Simulation summary

Q: What does vdW-DF3-opt2 give for NaYTe4O10 (P42/nbc)?
A: The formation energy per atom is -1.70 eV atom⁻¹.

Task: estimate the optB86b-vdW result for Nb2C (Pnma).
Answer: formation energy per atom -0.55 eV atom⁻¹
Experiment gives Nb2C (Co2N type) a formation enthalpy of -44.5 kcal/mol (298 K).

Task: estimate the PET-MAD (a learned potential that was trained on r²SCAN), at its own relaxed structure and not DFT's result for L12 PdAu3 (Pm-3m).
Answer: formation energy per atom -0.08 eV atom⁻¹
As measured, PdAu3 (alloy, Fm-3m) has a formation enthalpy of -32 kJ/mol (298 K, direct reaction calorimetry).

Q: What does DFT (PBEsol) give for La10OSe14 (I41/acd)?
A: The formation energy per atom is -2.16 eV atom⁻¹.